Simulation summary

When MgZn2O3 (space group P63mc, hexagonal) is calculated with GGA-PBEsol, the calculated minimum direct energy gap is 1.293 eV. When MgZn2O3 (alloy, P63mc) is measured, the band gap is 3.99 eV (film, optical transmission). When RuCuAl (space group F-43m) is calculated with GGA-PBEsol, the softest optical mode frequency at q = 0 (negative if unstable) is 221.6 cm^-1.